DFT results

HSE06 gives MgHg$_3$S$_2$Te$_2$ [#160] ((0001) in-plane biaxial strain of -1%) a calculated bandgap of 0.00 eV.

LDA gives CdHgZn3Te5 [Imm2] a calculated bandgap of 0.67 eV.

HSE06 predicts that TlLaSTe [#160] has a calculated bandgap of 2.11 eV.

revM06 predicts that Sr$_2$MgSe$_3$ [#71] (in the unit cell of Ca$_2$MgSe$_3$) has a calculated bandgap of 4.33 eV.

HSEsol gives ceria (CeO2) [Fm-3m] (-0.8% biaxial strain in the (001) plane) a calculated bandgap of 3.61 eV. In experiments on unstrained CeO2 (fluorite, Fm-3m), the band gap is 3.23 eV (diffuse reflectance).

PBEsol predicts that MgCdZn$_2$S$_4$ [#111] ((001) in-plane biaxial strain of -1%) has a calculated bandgap of 1.97 eV.

HSE06 predicts that ZrMo$_4$VN$_6$ [#146] (in the unit cell of ZrNb$_4$VN$_6$) has a calculated bandgap of 0.00 eV.

HSE12s gives Y$_2$ZrN$_3$ [#164] (at 8 GPa) a calculated bandgap of 0.00 eV.

HSE06 gives Li3SbS4 [P-43m] (-0.5% biaxial strain in the (001) plane) a calculated bandgap of 2.29 eV.

HSE06 gives Ta$_2$Mo$_2$GeSi [#99] a calculated bandgap of 0.00 eV.

sX-LDA predicts that Mg$_4$STe$_3$ [#8] has a calculated bandgap of 2.20 eV.

PBEsol predicts that Ga$_3$SbN$_2$ [#36] has a calculated bandgap of 0.60 eV.

HSE06 gives SrMg7O8 [P3m1] a calculated bandgap of 4.53 eV.

DSH gives Na$_2$SrPbI$_6$ [#146] a calculated bandgap of 5.20 eV.

B1WC gives Ba$_3$OS$_2$ [#164] (+0.8% [1$\bar{1}$00] uniaxial strain) a calculated bandgap of 3.03 eV.

LDA gives L12 TaRh$_3$ [#221] (uniaxial ε_[001] = +2.4%, ε$_⊥$ = 0) a calculated bandgap of 0.00 eV.

GW (G0W0@HSE06) predicts that AlN [F-43m] (-3% uniaxial strain along [110]) has a calculated bandgap of 5.14 eV. When unstrained AlN (zinc blende, F-43m) is measured, the band gap is 5.34 eV (indirect).

HISS gives GaAl$_5$P$_5$Sb [#156] a calculated bandgap of 0.74 eV.

HSE06 gives Al$_4$N$_3$P [#215] ((001) in-plane biaxial strain of +0.75%) a calculated bandgap of 0.56 eV.

rMS-RPBEl predicts that TiAg [#164] (superlattice with 4/4 periodicity) has a calculated bandgap of 0.00 eV.

SCAN gives InPO$_2$ [#166] a calculated bandgap of 0.00 eV.

HSE06+D3 predicts that AgGaP$_2$Se$_5$S [#1] has a calculated bandgap of 1.63 eV.

SCAN+rVV10 predicts that CaScSe2 [P4/mmm] (on the lattice of CaYSe2) has a calculated bandgap of 0.00 eV.

r2SCAN-L predicts that BeZnS$_2$ [#31] has a calculated bandgap of 3.16 eV.

PBEsol predicts that La$_4$BiSbO$_4$ [#65] has a calculated bandgap of 0.00 eV.

GW (G0W0@r2SCAN) predicts that Bi$_2$Si$_2$O$_7$ [#12] (at 12 GPa) has a calculated bandgap of 4.44 eV.

rVV10 gives BiRhI6 [C2] (-1.5% uniaxial strain along [100]) a calculated bandgap of 0.86 eV.

HISS predicts that 3C-silicon carbide [#216] ((111) in-plane biaxial strain of +4.5%) has a calculated bandgap of 2.51 eV. Experimentally, unstrained SiC (cubic 3C zincblende, F-43m) has a band gap of 2.4 eV.

r2SCAN predicts that Ga$_5$Sb$_2$As$_3$ [#119] has a calculated bandgap of 0.44 eV. Experimentally, GaAs0.6Sb0.4 (alloy, F-43m) has a band gap of 0.95 eV (298 K, E0 transition; flash-evaporated films and bulk samples, optical measurement).

HSE12 predicts that In$_2$AlSb$_3$ [#156] has a calculated bandgap of 1.09 eV.

PBEsol gives Cu$_7$Si [#225] (-1% [110] uniaxial strain) a calculated bandgap of 0.00 eV.

r2SCAN predicts that Sb2STeSe [No. 10] (remark: doubtful: the gap is so narrow that the bands may be crossed or inverted) has a calculated bandgap of 0.08 eV.